B2 HfPt (Pm-3m): calculated and measured properties

Lattice constant a
- calculated, DFT (PBEsol): 3.295 Å
- calculated, DFT (PBE): 3.327 Å
- experiment: 3.23 Å (diffraction)

Volume
- calculated, rSCAN: 18.1 Å³/atom
- calculated, DFT-LDA: 17.41 Å³/atom
- calculated, PET-OMat-S (machine-learned potential): 18.41 Å³/atom
- calculated, r2SCAN meta-GGA: 18.17 Å³/atom
- calculated, PW91: 18.53 Å³/atom
- calculated, r2SCAN+rVV10: 18.01 Å³/atom
- calculated, DFT (PBEsol): 17.88 Å³/atom
- calculated, DFT (PBE): 18.5 Å³/atom
- calculated, CHGNet 0.3.0 (machine-learned potential): 18.47 Å³/atom
- calculated, RPBE: 18.88 Å³/atom
- calculated, MACE-MPA-0 (machine-learned potential): 18.53 Å³/atom
- experiment: 16.85 Å³/atom (diffraction)